Computed values

Crystal & Symmetry & System & Theory & Remark & Result & experiment \\
\hline
RbCd$_3$ZnPAs$_2$ & Pmm2 & - & DFT-HSE06 & - & calculated smallest valence-to-conduction band gap at the same k-point 0.832 eV; directionally averaged hole effective mass (harmonic mean) 0.297 m_e & - \\
Al$_4$PAsSb$_2$ & P3m1 & - & DFT-r2SCAN & - & calculated smallest valence-to-conduction band gap at the same k-point 0.783 eV & - \\
Au2SbAsS4 & P1 & - & LAK & - & calculated smallest valence-to-conduction band gap at the same k-point 1.933 eV & - \\
InHgF$_3$ & Pm$\bar{3}$m & - & evGW@r2SCAN & - & calculated smallest valence-to-conduction band gap at the same k-point 6.075 eV & - \\
Al$_2$PTaO$_8$ & Cmmm & - & r2SCAN+D3(BJ) & - & calculated smallest valence-to-conduction band gap at the same k-point 1.981 eV & - \\
ScI$_3$ & R$\bar{3}$ & - & HSE06+D3 & - & calculated smallest valence-to-conduction band gap at the same k-point 3.397 eV & - \\
MgZrTeO6 & P312 & +3% biaxial strain in the (11-20) plane, other dimensions held & rSCAN & - & calculated smallest valence-to-conduction band gap at the same k-point 3.098 eV & - \\
Ca2GeI6 & R-3m & on the lattice of Sr2GeI6 & HSE06+D3(BJ) & - & calculated smallest valence-to-conduction band gap at the same k-point 2.790 eV & - \\
AlNH$_2$ & P3m1 & - & HLE16 & - & calculated smallest valence-to-conduction band gap at the same k-point 6.393 eV & - \\
In$_4$Ga$_2$P$_3$As$_3$ & P3m1 & - & AM05 & doubtful: the gap is so narrow that the bands may be crossed or inverted & calculated smallest valence-to-conduction band gap at the same k-point 0.043 eV & - \\
InGa$_2$Al$_2$P$_5$ & I$\bar{4}$m2 & - & DFT-HSE06 & - & calculated smallest valence-to-conduction band gap at the same k-point 2.081 eV & - \\
Mg$_2$Zn$_3$Se$_2$Te$_3$ & R3m & - & DFT (LDA) & - & calculated smallest valence-to-conduction band gap at the same k-point 0.819 eV & - \\
Pt$_3$TeS$_5$ & Cm & -1.5% uniaxial strain along [010] & HSE06+D3(BJ) & doubtful: the gap is so narrow that the bands may be crossed or inverted & calculated smallest valence-to-conduction band gap at the same k-point 0.206 eV & - \\
beta-cristobalite SiO$_2$ & I$\bar{4}$2d & +2% uniaxial strain along [100] & DFT-HSE06 & - & calculated smallest valence-to-conduction band gap at the same k-point 7.475 eV & unstrained SiO2 (P42/mnm): optical gap = 8.75 eV (single crystal, 290 K, optical absorption threshold) \\
Zn$_2$STe & P$\bar{4}$m2 & +0.8% uniaxial strain along [001] & DFT-HSE06 & - & calculated smallest valence-to-conduction band gap at the same k-point 1.915 eV & - \\
Ba$_2$BiTaO$_6$ & C2/m & +2% uniaxial strain along [001], other dimensions held & HSEsol & - & calculated smallest valence-to-conduction band gap at the same k-point 3.441 eV & Ba2BiTaO6 (R-3): band gap = 3.2 eV (film, 40 nm, optical absorption) \\
RbCs2P & Fm-3m & - & DFT-HSE06 & - & calculated smallest valence-to-conduction band gap at the same k-point 1.725 eV & - \\
C2MgN2S2 & P21/c & - & HSE12s & - & calculated smallest valence-to-conduction band gap at the same k-point 4.817 eV & - \\
K$_3$F$_2$Br & Immm & +4.5% uniaxial strain along [100] & DFT-HSE06 & - & calculated smallest valence-to-conduction band gap at the same k-point 5.794 eV; strain energy E$_s$ 3.175 meV per atom; σ (uniaxial, tension positive) 0.848 GPa & - \\
LiNbO2 & P63/mmc & +2% biaxial strain in the (10-10) plane & HISS & - & calculated smallest valence-to-conduction band gap at the same k-point 2.520 eV; strain energy E$_s$ 8.660 meV per atom; mean in-plane normal stress in the tension-positive convention 7.153 GPa & - \\
MgPb$_4$Se$_5$ & C2/m & - & DFT-HSE06 & - & calculated smallest valence-to-conduction band gap at the same k-point 1.315 eV & - \\
RhAsSe & P2$_1$3 & - & DFT-HSE06 & - & calculated smallest valence-to-conduction band gap at the same k-point 1.964 eV & - \\
Be$_2$SnSiAs$_4$ & I$\bar{4}$ & -1.6% biaxial strain in the (110) plane & DFT-HSE06 & - & calculated smallest valence-to-conduction band gap at the same k-point 1.403 eV; strain energy E$_s$ 5.875 meV per atom; mean in-plane normal stress in the tension-positive convention -2.931 GPa & - \\
InAlPAs & R3m & +1% biaxial strain in the (0001) plane & DFT-HSE06 & - & calculated smallest valence-to-conduction band gap at the same k-point 1.986 eV & - \\